At the MACE-MPA-0+D3(BJ) (machine-learned potential) level, Ba$_{2}$SrTi$_{3}$O$_{9}$ (space group P4/mmm) shows a volume of 12.6 Å3/atom.

According to PBE+U, EuIr$_{4}$C$_{4}$ (space group P4$_{2}$/nmc) has a magnetic moment per atom of 0.77 μ_B/atom.

According to PET-OMat-S (machine-learned potential), C15 HfV$_{2}$ has a volume of 16.3 Å3/atom. When HfV2 (Fd-3m) is measured, the volume is 16.87 Å³/atom (diffraction).

At the MACE-MPA-0 (machine-learned potential) level, I$_{2}$O$_{5}$ (space group P2$_{1}$/c) (+3% equibiaxial strain in (010)) shows an E$_{strain}$ of 3.958 meV atom⁻¹ and a direction-averaged in-plane stress σ$_{ip}$ (positive for tension) of 1.132 GPa.

According to PBEsol, LaIr3 (space group R-3m) (at 16 GPa) has a N(E) within ~0.4 eV of E$_{F}$ of 0.858 states/eV per atom.

According to PBEsol+D3(BJ), ordered Al$_{0.5}$Ga$_{0.5}$As (space group Cm) (Cm-type order, 56% pairs of dissimilar atoms) (remark: doubtful: it includes the strain energy of another functional's geometry) has an E$_{rel}$ (reference: Cm ordering, 44% unlike pairs) of 0.562 meV atom⁻¹.

At the PBE level, KLiNb$_{2}$O$_{6}$ (space group R3) shows a ρ$_{calc}$ of 4.179 g/cm^3, a mean nearest-neighbour (NN) spacing of 1.985 Å, a cell parameter a of 5.636 Å and a cell length c of 14.21 Å.

At the r2SCAN+rVV10 level, TiCrC$_{2}$ (space group P4/mmm) (remark: doubtful) shows a theoretical bandgap energy of 0.00 eV.

At the PET-OMat-S+D3(BJ) (machine-learned potential) level, Ga$_{2}$AlSbAs$_{2}$ (space group P3m1) (uniaxial strain ∥ [11$\bar{2}$0]: -3%, transverse dimensions constant) (remark: without LO-TO splitting) shows a highest Γ-point phonon frequency of 373 cm-1.

According to revPBE+D3(BJ), HgTe (space group F-43m) has a longitudinal acoustic velocity (polycrystalline average) of 2.662 km/s, a polycrystalline shear wave velocity of 1.173 km/s and a Θ$_{D}$ (elastic) of 120.7 K. Measurements on it find a longitudinal speed of sound of 2.76 km/s (298 K) and a Debye temperature of 142 K (sphalerite, 0 K).

According to r2SCAN, h-MgO (space group P63/mmc) has a volume of 11.0 Å3/atom. Measurements on MgO (Fm-3m) find a volume of 9.33 Å³/atom (diffraction).

According to PBEsol, MnFeNi$_{6}$ (space group P4/mmm) has a magnetic moment per atom of 1.22 μ_B/atom.

At the PBE0@PBE level, trigonal Al4GaInN6 (space group P3m1) (at 5 GPa) shows a theoretical smallest valence-to-conduction band gap at the same k-point of 3.360 eV.

According to HSE06, AlCu$_{2}$InO$_{4}$ (space group P$\bar{3}$m1) has a theoretical smallest valence-to-conduction band gap at the same k-point of 3.195 eV.

At the PET-OMat-S (machine-learned potential) level, SC16 GaAs shows a volume of 21.9 Å3/atom. As measured, GaAs (F-43m) has a volume of 22.59 Å³/atom (diffraction).

According to PBEsol, MnFe$_{2}$Ni$_{3}$ (space group P4/mmm) ((001) plane strained biaxially by +1%, remaining dimensions unchanged) has a magnetic moment per atom of 1.33 μ_B/atom.

According to r2SCAN, Rh$_{2}$O$_{3}$ (space group R$\bar{3}$c) (+0.8% equibiaxial strain in (0001)) has a CBM effective mass of 2.43 m0.

At the LDA level, CuMoP$_{2}$S$_{6}$ (space group C2) shows a magnetic moment per atom of 0.27 μ_B/atom.

At the PBEsol level, CrMoCN (space group P3m1) (+2% biaxial strain in the (0001) plane) shows a density of states at the Fermi level of 0.720 states/eV per atom, an avg. Fermi velocity v$_{F}$ of 2.206 10⁵ m/s, a spin polarization near E$_{F}$ of 46.29 %, a maximum local spin moment of 0.784 μ_B, an E$_{strain}$ of 4.748 meV atom⁻¹ and a direction-averaged in-plane stress σ$_{ip}$ (positive for tension) of 3.277 GPa.

According to PET-OMAD-S (machine-learned potential), Hf$_{2}$GeSiO$_{8}$ (space group Pmmm) (remark: without LO-TO splitting) has a highest Γ-point phonon frequency of 922 cm-1.

According to PET-OMat-S (machine-learned potential), MnZnS$_{2}$ (space group Cm) ((001) plane strained biaxially by +1%, remaining dimensions unchanged) has a highest Γ-point phonon frequency of the simulation cell of 300.9 cm-1, an E$_{strain}$ of 1.931 meV atom⁻¹ and a direction-averaged in-plane stress σ$_{ip}$ (positive for tension) of 1.421 GPa.

At the PBEsol level, gamma-TaNO (-1.5% [010] uniaxial strain) shows a maximum distance from Ta to its first-shell neighbors of 2.331 Å and an average transverse strain of 0.459 %.

At the r2SCAN level, AgCu$_{2}$Al$_{3}$ (space group Fmm2) (+0.8% equibiaxial strain in (001)) shows a N(E) within ~0.2 eV of E$_{F}$ of 0.284 states/eV per atom, an E$_{strain}$ of 0.717 meV atom⁻¹ and a direction-averaged in-plane stress σ$_{ip}$ (positive for tension) of 1.128 GPa.

According to MACE-MPA-0 (machine-learned potential), h-BN (space group P6$_{3}$/mmc) (relaxed from P63/mmc) (remark: doubtful: it includes the strain energy of another functional's geometry) has an enthalpy of formation of -1.33 eV per atom. Experiment gives it a formation enthalpy of -59.97 kcal/mol (hexagonal, 298 K, fluorine combustion calorimetry).